r2SCAN+rVV10 predicts that K₂MgP₂ (P4̄2₁m) has a volume of 24.8 Å³/atom.
r²SCAN predicts that AlCrN₂ (R3̄m) has a volume of 8.6 Å³/atom.
PBE predicts that C₂Ta₂V (R3̄m) has a volume of 12.0 Å³/atom.
r²SCAN gives Au₂CaSi₂ (I4/mmm) a volume of 18.9 Å³/atom. Experimentally, Au2CaSi2 (I4/mmm) has a volume of 18.70 Å³/atom (diffraction).
vdW-DF-cx predicts that ILuO (P4/nmm) has a volume of 22.3 Å³/atom. Measurements on it find a volume of 22.80 Å³/atom (293 K, diffraction).
r²SCAN gives Co₂GaLa₂Si (P4mm) a volume of 20.8 Å³/atom.
r2SCAN+rVV10 gives BiI₂O₂Y (P4mm) a volume of 24.0 Å³/atom.
r²SCAN predicts that CuLi₂Mn₃P₃ (Pmmn) has a volume of 15.5 Å³/atom.
r2SCAN+rVV10 predicts that Tl2HfCl6 (P21/c) has a volume of 27.1 Å³/atom.
PBE gives AgEu (Pnma) a volume of 29.3 Å³/atom. Experimentally, it has a volume of 29.95 Å³/atom (diffraction).
LDA gives P₂Zr (Pnma) a volume of 15.9 Å³/atom. In the lab, it shows a volume of 16.69 Å³/atom (diffraction).
r²SCAN gives Sc(HF2)F2 (C2/m) a volume of 15.2 Å³/atom.
r2SCAN+rVV10 gives CsPdBr3 (Pm-3m) a volume of 28.6 Å³/atom.
r²SCAN predicts that B₅MnW₄ (Cmcm) has a volume of 10.0 Å³/atom.
r²SCAN predicts that Ca₂MnO₆Re (R3) has a volume of 11.8 Å³/atom.
r2SCAN+U gives Sr2CoMoO6 (P21/c) a volume of 12.4 Å³/atom.